Computed values

We ran GGA-PBEsol on ordered NiSi0.25Ge0.75 [Pm, monoclinic] and found that its length of lattice vector a is 5.247 Å, its b is 3.432 Å, its lattice parameter c is 5.675 Å, its density is 7.812 g/cm3, its mean nearest-neighbor separation is 2.307 Å and its interaxial angle β in the conventional cell is 90.05 degrees.
When ordered Hf0.5Ti0.5NbO4 [Cmm2, orthorhombic] (+4.5% biaxial strain in the (010) plane, other dimensions held) is calculated with LAK, the spin polarization near the Fermi level is 92.77 % and the maximum spin magnetic moment on a single atom is 0.843 μ_B.
When spinel Y2CdSe4 [Fd-3m, cubic] (+0.75% shear strain between [110] and [001]) is calculated with GGA-PBEsol, the directional harmonic mean hole mass ⟨1/m_h*⟩⁻¹ is 0.315 m_0, the strain energy is 0.119 meV/atom and the shear component of the stress tensor is 0.176 GPa.
When MoZrNa2O6 [R3, rhombohedral] is calculated with GGA-PBEsol, the lowest Γ-point phonon frequency excluding acoustic modes (imaginary reported as negative) is 79.06 cm-1.
When demicheleite-(I) (BiSI) [Pnma, orthorhombic] (-3% uniaxial strain along [100]) is calculated with PET-OMAD-S+D3(BJ) (machine-learned potential), the volume per atom is 26.8 Å^3/atom. When unstrained BiSI (Pnma) is measured, the volume is 29.62 Å³/atom (diffraction).
When ordered Sn0.125Si0.875C [P3m1, trigonal] (-2% uniaxial strain along [0001]) is calculated with MACE-MPA-0+D3(BJ) (machine-learned potential), the strain energy is 7.064 meV/atom and the applied uniaxial stress (σ > 0 for tension) is -10.50 GPa.
We ran r²SCAN on Sn2Cu5Ag [Pmm2, orthorhombic] (-0.8% biaxial strain in the (001) plane) and found that its electronic density of states near the Fermi level (within about 0.2 eV) is 0.244 states/eV per atom and its average in-plane stress (tensile positive) is -1.156 GPa.
When Y3GaC [Pm-3m] is calculated with revPBE, the heat of formation is -0.54 eV per atom.